Calculated properties

Q: What does PBEsol give for Sr₂CrCoO₆ (P4/mmm)?
A: The density of states N(E) averaged over approximately EF ± 0.2 eV is 0.653 states/eV per atom and the DOS spin polarization near EF is 33.37 %.

Q: What does PBEsol give for CdZnTe2 (P3m1)?
A: The lowest optical phonon frequency at Γ (imaginary shown as negative) is 31.76 cm⁻¹.

Task: estimate the SevenNet-0 (machine-learned potential) result for RuNiGeSi (Pm).
Answer: G_VRH 38.74 GPa, VRH Young's modulus 107.8 GPa, νH 0.392, vL (polycrystal) 5.254 km/s, isotropic aggregate VS 2.218 km/s and Debye temperature from elastic constants 311.8 K

Task: estimate the PBEsol result for LaPbAlTiO₆ (P4₂/mmc) ((001)-plane biaxial strain: -2%).
Answer: mh* (harmonic average over directions) 0.733 m₀, strain energy 11.13 meV per atom and mean in-plane stress σ∥ (positive = tensile) -7.859 GPa

Task: estimate the rev-vdW-DF2 result for CrAlO₂Cl₂ (Pmm2).
Answer: a-axis length 3.160 Å, cell parameter along the b axis 3.770 Å, unit cell dimension c 7.745 Å, volumetric mass density 3.272 g/cm^3, mean distance to the closest neighbouring atom 2.062 Å and distance from chlorine to the closest atom in its first coordination shell 2.313 Å

Q: What does revTPSS give for TiSiGe (C2/m) (-1.2% biaxial strain in the (001) plane) (remark: doubtful: the result may have an error that comes from the set-up or the analysis)?
A: The cell volume per atom is 14 Å^3/atom.

Task: estimate the PBEsol result for Cu (Fm-3m) (at 12 GPa).
Answer: a-axis length 3.493 Å, volumetric mass density 9.902 g/cm^3, mean distance to the closest neighbouring atom 2.470 Å, distance from copper to the closest atom in its first coordination shell 2.470 Å, d_max from Cu to its first coordination shell 2.470 Å and volume strain εV -6.004 %
Experimentally, Cu (Fm-3m) at ambient pressure has a density of 8960 kg/m³ (at STP). Experimentally, Cu (fcc, Fm-3m) at ambient pressure has a = 3.62 Å.

Q: What does PET-OMat-S (machine-learned potential) give for cubic VN?
A: The bulk modulus B0 is 283 GPa.
As measured, VN (Fm-3m) has a bulk modulus of 267.7 GPa (film, from elastic constants measured by line-focus acoustic microscopy).

Task: estimate the rev-vdW-DF2 result for MgAlSi (P4/nmm) (remark: without LO-TO splitting).
Answer: highest optical phonon frequency at Γ 349 cm⁻¹

Q: What does r2SCAN give for a sheet of VCrCl6?
A: The ionization potential is 6.6 eV.

Q: What does optB88-vdW give for Li₂RhGa (F4̄3m) (remark: without LO-TO splitting)?
A: The highest optical phonon frequency at Γ is 421 cm⁻¹.

Task: estimate the PBE result for InGaAs2 (P3m1) (+1.5% biaxial strain in the (11-20) plane).
Answer: cell volume per atom 27 Å^3/atom

Q: What does MACE-MPA-0 (machine-learned potential) give for Ba₂RuSnO₆ (P4/mmm)?
A: The cell volume per atom is 14 Å^3/atom.

Task: estimate the PBE result for Ga₄AlAs₅ (Cm) (ε_[010] = -1%, uniaxial).
Answer: d_max from Al to its first coordination shell 2.484 Å and average strain perpendicular to the loading direction 0.222 %

Q: What does PBEsol give for CdBe₃SSe₃ (R3m)?
A: The static dielectric constant κ is 9.

Task: estimate the PBE result for TaMoN (P4/nmm) ((110)-plane biaxial strain: -2.25%).
Answer: cell volume per atom 12 Å^3/atom
As measured, unstrained TaMoN (P4/nmm) has a volume of 12.34 Å³/atom (diffraction).